Formula  Space group  Method  Volume [Å³ per atom]  experiment
Ta2W4C3N3  Cm, #8  DFT-PBEsol  10.4  -
ordered SiTe0.5S1.5  C2, #5  DFT-PBEsol  24.7  -
2H-GaS  -  r²SCAN+D3(BJ)  21.5  volume = 21.57 Å³/atom (diffraction)
GaAlO3  R-3c  DFT-PBE  9.5  -
InGaScAlO6  Cm  DFT-PBEsol  11.8  -
Hf2Ti2C3N  R-3m, #166  PET-OMAD-S (machine-learned potential)  10.9  -
ordered Hf0.75Zr0.25N  Pm-3m, #221  SevenNet-l3i5 (machine-learned potential)  11.8  -
Nb2AsN  Pc  DFT-r2SCAN  15.4  -
LiAg  P4/mmm, #123  PBE+D3(BJ)  14.7  LiAg (Pm-3m): volume = 15.90 Å³/atom (diffraction)
half-Heusler ScPdSb  F-43m  DFT-r2SCAN  21.3  -
WMo  Imma  CHGNet 0.3.0 (machine-learned potential)  16.1  -
CdMg3STe3  Pmm2, #25  DFT-PBE  31.6  -
NbAs  I4_1md, #109  DFT-r2SCAN  17.6  volume = 17.39 Å³/atom (diffraction)
ordered Zr0.5Ti0.5Re2  P6_3mc, #186  DFT-r2SCAN  16.8  -
CoRhCu2Al8  P422, #89  DFT-PBEsol  14.4  -
C54 TiSi2  Fddd  DFT-PBEsol  13.8  volume = 14.14 Å³/atom (diffraction)
PbSnTe2  R-3m, #166  SevenNet-l3i5 (machine-learned potential)  34.2  -
In3GaAl2As2Sb4  C2, #5  DFT-PBEsol  23.4  -
tetragonal BaTiO3  -  DFT-r2SCAN  13.0  volume = 12.85 Å³/atom (diffraction)
ZrGeO4  I41/a  DFT-PBEsol  10.4  volume = 10.41 Å³/atom (diffraction)
K2PtCl6-type Rb2HfCl6  -  DFT-PBE  31.7  -
MgCd2Te3  Cm, #8  PET-MAD-S 1.6 (machine-learned potential)  34.6  -
W3MoSi8  Cmmm  DFT-PBE  13.7  -
ordered InSe0.75S0.25  Cm, #8  PET-MAD-S 1.6+D3(BJ) (machine-learned potential)  28.5  -
Li4H4SeSO10  P1, #1  DFT-PBEsol  10.8  -
Ru2CoCuAl8  P4/mmm, #123  DFT-r2SCAN  16.1  -
TlInS2  I222  optB86b-vdW  25.5  TlInS2 (P63/mmc): volume = 23.63 Å³/atom (diffraction)
As2Se3  C2/m, #12  PET-OMAD-S+D3(BJ) (machine-learned potential)  21.3  volume = 23.13 Å³/atom (diffraction)
SnGeSi6O16  Immm  SevenNet-l3i5 (machine-learned potential)  8.7  -
AgTlTe  Pnma, #62  DFT-PBE  28.8  volume = 27.44 Å³/atom (diffraction)
AlIn2P2As  Cm, #8  DFT-PBEsol  24.4  -
IrPtSi2  P2_1/m, #11  MACE-MPA-0 (machine-learned potential)  14.9  -